Calculated properties

We ran BEEF-vdW on the (100) surface of monoclinic Ba2Cu2Cd2S5 (C2/m, No. 12) (19.9 Å slab) and found that its calculated energy band gap is 1.1 eV. Experimentally, bulk Ba2Cu2Cd2S5 (C2/m) has a band gap of 2.21 eV (UV-vis diffuse reflectance).
When the (11-20) surface of trigonal K2AlF6 (P-3m1, No. 164) (11.2 Å slab) is calculated with HSE06 hybrid DFT (remark: doubtful: a missing or small moment may come from starting with too little spin, or none), the mean density of states in a window of roughly ±0.2 eV centred on E_F is 0.459 states/eV per atom.
When the (001) surface of monoclinic La2GaN3 (C2/c, No. 15) (5.9 Å slab) is calculated with r2SCAN+D3(BJ)-ATM+SOC, the E_surf is 1.6 J/m2.
We ran DFT (PBEsol) on the (10-10) surface of trigonal BaV2CoO8 (P-3, No. 147) (13.4 Å slab) and found that its workfunction is 6.7 eV.
When Pb on the In site in tetragonal CrPt6In (P4/mmm, No. 123) (substitution level 1/4) is calculated with DFT (PBEsol), the substitution energy is 1.4 eV.
We ran r2SCAN meta-GGA on the (11-20) surface of TaMoSi2C4 (P3m1) (7.8 Å film) and found that its workfunction is 4.5 eV.
When neutral Sb on the Rh site in cubic VRhSb (F-43m, No. 216) (periodic cell with 24 atoms) is calculated with optPBE-vdW, the mean density of states in a window of roughly ±0.4 eV centred on E_F is 0.998 states/eV per atom, the spin polarization near the Fermi level is 67.09 %, the total magnetization of the cell is 12.82 μ_B and the largest single-site spin moment (m_max) is 1.695 μ_B.
We ran r2SCAN meta-GGA on Cl on the Se site in orthorhombic Ag2HgGeS2Se2 (Fmm2, No. 42) (substitution level 1/8) and found that its calculated energy gap between occupied and unoccupied states is 0.000 eV.
We ran DFT (PBEsol) on Zr on the Al site in cubic WAl12 (Im-3, No. 204) (substitution level 1/24) and found that its mean density of states in a window of roughly ±0.4 eV centred on E_F is 0.389 states/eV per atom.
When Cu on the Ni site (site 3 of 4) in tetragonal MnFe2Ni3 (P4/mmm, No. 123) (16.7% Cu substitution) is calculated with WC, the mean density of states in a window of roughly ±0.4 eV centred on E_F is 0.994 states/eV per atom, the spin polarization near the Fermi level is -0.41 %, the total magnetization of the cell is 15.88 μ_B and the largest single-site spin moment (m_max) is 2.608 μ_B.
We ran HSE06 hybrid DFT on a neutral Ru-on-V antisite (next to 2 Ru and 6 V) in V7Ru (Im-3m) (32-atom cell, Ru-rich) (remark: doubtful: it includes the strain energy of another functional's geometry) and found that its formation enthalpy is -1.4 eV.
When the (100) surface of tetragonal Ti2Pd2Ag (P4/mbm, No. 127) (7.4 Å slab) is calculated with HSE06 hybrid DFT (remark: doubtful: it includes the strain energy of another functional's geometry), the E_surf is 2.0 J/m2.
When an atomically thin sheet of Hf2TiS4Se2 is calculated with optPBE-vdW, the electron affinity (EA) is 5.6 eV.
We ran BEEF-vdW on the (001) surface of B19 VPt (4.7 Å slab) and found that its calculated energy band gap is 0.0 eV.
When the (001) surface of monoclinic GeSi5 (P2_1/m, No. 11) (slab thickness 9.5 Å, H-passivated) is calculated with HSE06 hybrid DFT, the calculated lowest direct bandgap is 1.671 eV and the surface energy referenced to the bulk and molecular H2 is 0.089 J/m2.
We ran DFT (PBEsol) on the (010) surface of monoclinic SrInClBr2 (P2_1/m, No. 11) (14.1 Å slab) and found that its IP is 5.5 eV.